Computed values

Calculations on MgTe (space group #164) with M06 yield a computed smallest direct gap of 3.450 eV. Measurements on MgTe (F-43m) find a band gap of 3.6 eV.
Calculations on Ta4Ni3 (space group P6/mmm) with DFT-PBEsol (remark: without LO-TO splitting) yield a highest zone-center phonon of 333 cm⁻¹.
Calculations on UAuSb₂ (space group #129) ((001) in-plane biaxial strain of +3%, no out-of-plane cell relaxation) with DFT-HSE06 (remark: doubtful: the result may have an error that comes from the set-up or the analysis) yield a largest spin moment on one atom of 2.326 μB.
With MS-PBEl, we obtain for HfPt₂S₆ (space group #12) a computed band gap of 1.14 eV.
Calculations on Ta₂O₅ (space group #12) (at p = 3 GPa) with TM yield a median energy of the optical transitions of 6.641 eV.
With rev-vdW-DF2, we obtain for GeCl₂F₂ (space group #43) a computed smallest direct gap of 4.233 eV.
Calculations on TiNi2Pd (space group P4/mmm) with SevenNet-0 (machine-learned potential) (remark: doubtful: it relaxed to a cell whose proportions differ from the given one's by over 8%) yield a shear modulus (Hill average) of 58.23 GPa, a Young's modulus (Hill average) of 157.5 GPa, an elastic constant C11 of 242.4 GPa, an elastic constant C12 of 142.1 GPa, an elastic constant C13 of 155.2 GPa and an elastic constant C33 of 214.5 GPa.
Calculations on W3TaS6Se2 (space group P3m1) with DFT-PBEsol (remark: doubtful: it includes the strain energy of another functional's geometry) yield a formation energy of -0.90 eV per atom.
Calculations on TaMnNiRh (space group I-4m2) (+0.75% uniaxial strain along [001]) with DFT-r2SCAN yield a computed band gap of 0.00 eV.
Calculations on Ge₇C₃ (space group #8) with PET-OMAD-S (machine-learned potential) yield a shear modulus (Hill average) of 53.78 GPa, a Young's modulus (Hill average) of 137.7 GPa, a Poisson's ratio (Hill average) of 0.280, a longitudinal speed of sound in a polycrystal of 5.539 km/s, a transverse speed of sound in a polycrystal of 3.062 km/s and an elastic Debye temperature of 405.1 K.
Calculations on Be₂Zn₂TeS₃ (space group #8) with DFT-HSE06 yield a lattice constant a of 12.64 Å, a lattice constant b of 3.771 Å, a lattice constant c of 6.515 Å, a density of 4.049 g/cm³, a mean distance to the nearest neighbour of 2.249 Å and a β of the conventional cell of 100.1 °.
With DFT-r2SCAN, we obtain for Pd₇Ge (space group #225) a density of states within about 0.2 eV of the Fermi level of 1.234 states/eV per atom.
With DFT-r2SCAN, we obtain for Au₃TaTe₄ (space group #111) (biaxially strained by -1% in the (001) plane) a lattice constant a of 6.104 Å, a lattice constant c of 6.123 Å, a density of 9.332 g/cm³, a mean distance to the nearest neighbour of 2.716 Å, a shortest distance from Ta to its first shell of neighbours of 2.651 Å and a longest distance from Ta to its first shell of neighbours of 3.062 Å.
With r2SCAN+D3(BJ), we obtain for C₁₈H₁₂ClN₃O₃ (space group #2) (at p = 8 GPa) a lowest optical phonon at the zone centre (negative if imaginary) of 39.99 cm⁻¹.
With DFT-r2SCAN, we obtain for RbYIn2Cl6 (space group R3) (remark: doubtful: it relaxed to a cell whose proportions differ from the given one's by over 8%) an electron effective mass of 1.07 electron masses.
Calculations on TaCoNiGa (space group #216) with DFT-r2SCAN yield a density of states within about 0.4 eV of the Fermi level of 0.841 states/eV per atom.
Calculations on FeAlSn (space group #107) (biaxially strained by +1.5% in the (001) plane) with SOGGA11 yield a magnetic moment of 0.33 μB per atom.
With PET-MAD-S 1.6 (machine-learned potential), we obtain for Mg2Hg2SSe3 (space group R3m) a bulk modulus of 49 GPa.
With vdW-DF2, we obtain for BaHfAs₂ (space group #194) a formation energy of -1.06 eV per atom.
Calculations on BaAgAsO₄ (space group #112) with SevenNet-0+D3(BJ) (machine-learned potential) (remark: without LO-TO splitting) yield a highest zone-center phonon of 789 cm⁻¹.
Calculations on Li₃NpS₄ (space group #15) with DFT (LDA) (remark: doubtful: it includes the strain energy of another functional's geometry) yield an energy relative to the Fmmm order of -6.840 meV/atom.
With DFT-HSE06, we obtain for Pb₄CdS₄Te (space group #87) a computed band gap of 1.23 eV.
Calculations on Ir₇RhNi₂ (space group #156) (+3% strain along [0001], no Poisson relaxation) with r2SCAN+SOC yield a computed band gap of 0.00 eV.
With DFT-r2SCAN, we obtain for Fe₃Ni (space group #123) a magnetic moment of 2.31 μB per atom.
With r2SCAN-L, we obtain for CrPd₃Au (space group #15) (opposite spins on successive (001) layers) a density of states within about 0.2 eV of the Fermi level of 0.875 states/eV per atom and a largest spin moment on one atom of 3.327 μB.
Calculations on TiMnRh₂ (space group #47) with DFT-PBEsol yield a formation energy of -0.53 eV per atom.
With DFT-HSE06, we obtain for LuAlO₃ (space group #160) (keeping the BiAlO₃ lattice) a mean distance to the nearest neighbour of 1.944 Å and a mean distance from the Lu site to its 3 nearest neighbours of 2.255 Å.
Calculations on Ru₃CuCo₃ (space group #160) with MACE-MPA-0 (machine-learned potential) yield a volume of 12.6 Å³ per atom.
With DFT-HSE06, we obtain for CsMgBiBr₆ (space group #163) a volume of 41.0 Å³ per atom.
With MACE-MPA-0 (machine-learned potential), we obtain for V₄Fe₇RhSi₄ (space group #215) (remark: without LO-TO splitting) a highest zone-center phonon of 388 cm⁻¹.
Calculations on Eu₂Zn₇Al (space group #115) with DFT-PBEsol (remark: doubtful: the k-mesh, or the interpolation on it, may be too coarse) yield a lattice constant a of 4.177 Å and a lattice constant c of 10.63 Å.
Calculations on Cu₅Pt₃ (space group #123) with SevenNet-l3i5 (machine-learned potential) yield a bulk modulus of 172 GPa.